First-principles data

Formula  Space group  Case  Functional  Remark  Result  observed
monoclinic VSiO₃  C2/c, monoclinic  -  Boltzmann equation in r²SCAN+U  without scattering by spins  r2SCAN+U anisotropy ratio (max/min) of the lattice thermal conductivity at 300 K 1.55; smallest eigenvalue of the κ_lat tensor (r2SCAN+U, T = 300 K) 16.81 W m-1 K-1; average lattice thermal conductivity at 300 K from the Boltzmann transport equation with r2SCAN+U 20.00 W m-1 K-1  -
CsCr(SO4)2  C2/m  -  a symmetry test for piezoelectricity  -  (e31,f²/ε)_max 0.0 GPa; hydrostatic piezoelectric coefficient dh 0.0 pC/N; maximum shear piezoelectric coefficient 0.0 pC/N; k²_max (thickness-shear mode) 0.0 %  -
tetragonal Ti₅MoZn₄  P4/mmm, tetragonal  -  r²SCAN  -  ΔHf -0.23 eV atom⁻¹  -
BaSrZnP2  Cmc21  -  AMSET without the carriers' screening of phonons (r²SCAN's bands fitted to HSE06's, with spin-orbit coupling)  -  fraction of electron scattering due to polar phonons in the pure crystal at 900 K 93 %; AMSET peak σS² along the most favourable axis divided by σS² along the least favourable axis at equal n-type doping and 900 K 16.7; (S²σ)_max along the best-performing axis (n-type, T = 900 K, AMSET) 18.2 μW/(cm K²); electrical conductivity at an electron concentration of 10¹⁹ cm⁻³ and 900 K (AMSET) 26 S/cm; AMSET carrier mobility at an n-type doping level of 10¹⁹ cm⁻³ and T = 900 K 16 cm²/(V s)  -
orthorhombic Mg₂GeSiN₄  Pmn2₁, orthorhombic  -  r²SCANh  without LO-TO splitting  highest-frequency Γ mode without LO–TO splitting 889 cm⁻¹  -
tetragonal Mn₈Ge  I4/mmm, tetragonal  -  GGA-PBEsol  -  shear modulus 103 GPa; Young modulus 261 GPa  -
Y2Te3  Fddd  -  r²SCAN  -  lattice thermal conductivity along the most conductive direction at 300 K (BTE, r2SCAN) 2.78 W m-1 K-1  -
monoclinic zinc diazide  P2₁/c, monoclinic  -  r²SCAN+rVV10  -  calculated VBM–CBM gap 3.85 eV  -
CaSnO3  Pnma  -  r²SCAN  -  bulk modulus B0 166 GPa  bulk modulus 163 GPa (GdFeO3-type perovskite, isothermal, from high-pressure compression)
wurtsalt ZnZrN2  P3m1  -  r²SCAN  -  lattice thermal conductivity along the most conductive direction at 300 K (BTE, r2SCAN) 8.24 W m-1 K-1; r2SCAN isotope effect P = (κ_pure − κ_nat)/κ_nat on the lattice thermal conductivity at 300 K 2.3 %  -
Pd2AsTe  P21/c  -  r²SCAN  -  RMS Fermi velocity vF,rms 4.03 10⁵ m/s; plasma frequency along the a axis 3.33 eV; Drude plasma frequency for E ∥ b 3.00 eV; c-axis plasma energy ħω_p 3.22 eV  -
triclinic gadolinium disilicate  P1̄, triclinic  -  r²SCAN  -  V/N 12.3 A^3/atom  volume 12.29 Å³/atom (diffraction)
MgTiN2  R-3m  -  r²SCAN  -  V/N 9.8 A^3/atom  -
tetragonal distrontium rhodate  I4₁/acd, tetragonal  -  r²SCAN  the magnetic order is undecided  maximum local moment m_max 0.52 μB; spontaneous magnetization 0.12 T; magnitude of the spin polarisation P at the Fermi energy 100 %; E(lowest non-FM order) − E(FM) 1 meV per magnetic atom  -
hexagonal SrIn₂P₂  P6₃/mmc, hexagonal  -  AMSET without the carriers' screening of phonons (r²SCAN's bands fitted to HSE06's, with spin-orbit coupling)  -  fraction of electron scattering due to polar phonons in the pure crystal at 600 K 97 %; AMSET peak σS² along the most favourable axis divided by σS² along the least favourable axis at equal n-type doping and 600 K 25.1; (S²σ)_max along the best-performing axis (n-type, T = 600 K, AMSET) 59.9 μW/(cm K²); electrical conductivity at an electron concentration of 10¹⁹ cm⁻³ and 600 K (AMSET) 266 S/cm; AMSET carrier mobility at an n-type doping level of 10¹⁹ cm⁻³ and T = 600 K 166 cm²/(V s)  -
orthorhombic SrLa₃MgAlO₈  Amm2, orthorhombic  -  HSE  -  V/N 13.1 A^3/atom  -
orthorhombic dipotassium trisulfide  Cmc2₁, orthorhombic  temperature: 300  Boltzmann equation in the hybrid HSE06  -  direction-averaged lattice thermal conductivity κ_lat at 300 K from the HSE06 phonon BTE 0.67 W m-1 K-1; lowest directional lattice thermal conductivity at 300 K from the Boltzmann transport equation with HSE06 0.59 W m-1 K-1; lattice thermal conductivity anisotropy ratio κ_max/κ_min at 300 K (BTE, HSE06) 1.24; HSE06-BTE average phonon linewidth normalized by frequency at 300 K 6.68 %; relative coherence contribution to the lattice thermal conductivity at 300 K (BTE, HSE06) 27.84 %  -
walstromite (BaCa₂Si₃O₉)  -  -  r²SCAN  -  lattice thermal conductivity along the most conductive direction at 300 K (r2SCAN) 2.78 W m-1 K-1  -
hexagonal lanthanum fluoroselenide  P6₃/mmc, hexagonal  (112̄4) face  r²SCAN  -  E_surf 0.74 J/m2  -
tetragonal Ag₂BeSiS₄  I4̄, tetragonal  -  HSE06 with independent particles, at long wavelengths  -  Δn(ω→0) (IPA on HSE06 bands) 0.073; HSE06 independent-particle refractive index in the long-wavelength limit 2.34  -
cubic ordered InSb₀.₂₅As₀.₇₅  P4̄3m, cubic  temperature: 300, mass of: Sb, mass: 74.9  Boltzmann equation in r²SCAN+rVV10, with Sb's mass set to 74.9  without scattering by electrons  b-direction κph at 300 K from the Peierls–Boltzmann equation at the r²SCAN level, with one element assigned a different atomic mass 17.38 W m-1 K-1; lattice thermal conductivity along the c axis at 300 K (BTE, r2SCAN, one element's mass modified) 17.38 W m-1 K-1  -
aluminium arsenide  -  -  HSE  -  calculated VBM–CBM gap 2.09 eV  band gap 2.16 eV
monoclinic Ba₃Ag₃Zn  C2/m, monoclinic  -  r²SCAN  -  room-temperature resistivity 72.1 μΩ·cm  -
trigonal Rh₇Ir₂  P3̄1m, trigonal  -  vdW-DF-cx  -  D_calc 14.88 g/cm³; energy relative to competing phases 2 meV/atom; electronic density of states at the Fermi level N(EF) 1.11 per eV per atom  -
CaIrO3-type magnesium metasilicate  -  -  r²SCAN  -  r2SCAN phonon thermal conductivity in the a direction at 300 K from Boltzmann transport theory 25.45 W m-1 K-1; BTE-calculated b-direction phonon thermal conductivity κph at 300 K in r2SCAN 9.96 W m-1 K-1; c-axis κ_lat at 300 K from first-principles Boltzmann transport (r²SCAN) 15.89 W m-1 K-1; phonon mean free path at 50% cumulative lattice thermal conductivity at 300 K (BTE, r2SCAN) 12.2 nm; Tr(κL)/3 of the isotopically pure material at 300 K (BTE, r2SCAN functional) 17.43 W m-1 K-1; 4-phonon to total scattering rate ratio for heat-carrying modes (phonon BTE, r2SCAN, 300 K) 9.1 %  MgSiO3 (enstatite, Pbca): thermal conductivity 4.34 W/(m K) (293 K), thermal conductivity 4.5 W/(m K) (298 K, average of literature measurements, mostly 20-35 C)
tetragonal KPd₆Se₂  P4/mmm, tetragonal  -  r²SCAN  -  ΔHf -0.36 eV atom⁻¹  -
orthorhombic Cu₂SiS₃  Cmc2₁, orthorhombic  -  DD-RSH-CAM with spin-orbit coupling  -  calculated VBM–CBM gap 2.83 eV  Cu2SiS3 (Cc): band gap 2.56 eV (powder)
Rb2V3O8  P4bm  -  Meep, on r²SCAN+U with the gap of HSE06  -  wire-grid ER (248 nm) 3.0 dB; transmittance of the wire-grid polarizer at 248 nm 89 %  -
Zr3S  Cmcm  -  GGA-PBEsol  -  V/N 18.8 A^3/atom  -
Ti2BN  Cmcm  -  linear response in r²SCAN  -  electron-phonon mass enhancement parameter λ 0.37  -
tetragonal hafnium(IV) oxide  P4₂/nmc, tetragonal  -  DD-RSH-CAM with spin-orbit coupling  -  calculated VBM–CBM gap 7.37 eV  HfO2 (amorphous): band gap 5.7 eV (electron energy loss spectroscopy)
rhombohedral CaNi(CO₃)₂  R3̄, rhombohedral  (101̄4) face  r²SCAN+U  -  ionization energy 6.30 eV  -